When the (10-14) face of HfTaC2 (R-3m) is calculated with DFT (r2SCAN), the work function is 3.46 eV.
We ran strained cells' levels (r²SCAN, without spin-orbit coupling) on LiTiRhSi (F-43m) (temperature: 900, bands: hse06, carriers: holes, doping: 19) and found that its holes' deformation potential is 1.7 eV.
We ran r²SCAN, Reuss's bound at 300 K on Ca3Ga4O9 (Cmm2) and found that its Reuss bulk modulus at 300 K by r2SCAN is 99.4 GPa.
We ran r²SCAN+rVV10 on Ag2NOF7 (C2) and found that its density is 3.72 g/cm³, its energy above competing phases is 23 meV/atom and its cohesive energy is 2.83 eV/atom.
We ran DFT (r2SCAN) on indium monosulfide (Pbca) and found that its electronic permittivity by r2SCAN is 8.16.
When Nd2CuSbO7 (Imma) is calculated with r²SCAN+U, the shear modulus is 90 GPa and the Young's modulus is 230 GPa.
We ran DFT (r2SCAN) on the (311) surface of CsAlSi16 (Fd-3m) and found that its surface energy is 1.09 J/m2.
We ran DFT (PBEsol) on W9O22N2 (Cmmm) and found that its density is 7.68 g/cm³, its energy above competing phases is 38 meV/atom and its states at Fermi level is 0.29 per eV per atom.
When yttrium tetraboride (P4/mbm) is calculated with DFT (r2SCAN), the volume is 10.1 Å³/atom. Experimentally, YB4 (P4/mbm) has a volume of 10.16 Å³/atom (diffraction).
When MgIr2S4 (Fd-3m) is calculated with DFT (r2SCAN), the density is 6.82 g/cm³, the energy above competing phases is 32 meV/atom and the cohesive energy is 4.78 eV/atom.
When ErZr3Ru4 (Im-3m) is calculated with r²SCAN+U (remark: 4f moments left out), the net magnetic moment is 0.00 μB/atom.
When corundum-type Mg4Ta2O9 is calculated with hybrid DFT (HSE06), the calculated band gap is 5.98 eV.
When KYHf3CN4 (R3m) is calculated with hybrid DFT (HSE06), the calculated band gap is 1.27 eV.
We ran LAK on LiY3Se4 (I4/mmm) and found that its density is 5.04 g/cm³ and its states at Fermi level is 0.35 per eV per atom.
We ran DFT (r2SCAN) on AlWO4 (Immm) and found that its density is 7.65 g/cm³, its energy above competing phases is 10 meV/atom and its cohesive energy is 6.52 eV/atom. Experimentally, AlWO4 (C2/m) has a density of 7.69 g/cm³ (single crystal).
When AgCd3 (Pmmn) (start: r²SCAN) is calculated with G0W0 from r²SCAN, the lifetime of electrons at 2 eV by G0W0 is 16.9 fs, the inelastic mean free path of electrons at 2 eV by G0W0 is 22.4 nm, the lifetime of holes at 2 eV by G0W0 is 13.5 fs, the inelastic mean free path of holes at 2 eV by G0W0 is 18.2 nm and the inelastic mean free path of electrons at 5 eV by G0W0 is 5.1 nm.